Simulation summary

compound  symmetry  observed  method  remark  volume [Å³ per atom]
NbTaAsP  Cm, No. 8  -  PET-MAD-S 1.6 (machine-learned potential)  -  16.6
alpha-As2Te3  C2/m  volume 28.47 Å³/atom (diffraction)  PET-OMat-S+D3(BJ) (machine-learned potential)  -  27.6
Cu2AgAu3  P4/mmm, No. 123  -  EAM (force field)  -  15.2
CdGeO3 ilmenite  -  CdGeO3 (C2/c): volume 13.41 Å³/atom (diffraction)  HSE06  -  11.4
Zr2PbBaO6  Imm2, No. 44  -  HSE06  -  14.7
Ga4In2Te5Se  Cm, No. 8  -  rVV10  -  32.3
Sc2AsTe  R-3m  -  PET-OMat-S (machine-learned potential)  -  23.1
Al2PSb  I-42d, No. 122  -  PBEsol  -  24.4
MoTi4Zr2N7  C2/m, No. 12  -  PBEsol  -  10.1
NbTaY2N4O2  C2, No. 5  -  r2SCAN  -  12.5
In2TeS  Pmn21  -  PET-MAD-S 1.6 (machine-learned potential)  doubtful: it relaxed to a cell whose proportions differ from the given one's by over 8%  29.4
Sc2SbS  Pnma, No. 62  -  PET-MAD-S 1.6 (machine-learned potential)  -  22.0